α-WB (I41/amd), -0.8% biaxial strain in the (001) plane by GGA-PBEsol → atomic volume 10 A^3/atom; vs expt.: unstrained WB (I41/amd): volume 10.27 Å³/atom (diffraction)
calcium oxide (CaO) by MACE-MPA-0 (machine-learned potential) → atomic volume 14 A^3/atom; vs expt.: volume 13.91 Å³/atom (diffraction)
Fe3Ni2 (P4/mmm), -0.75% biaxial strain in the (100) plane by GGA-PBE → atomic volume 11 A^3/atom
CdGe₂SiTe₅ (P3m1), -1.6% biaxial strain in the (0001) plane by rev-vdW-DF2 → atomic volume 27 A^3/atom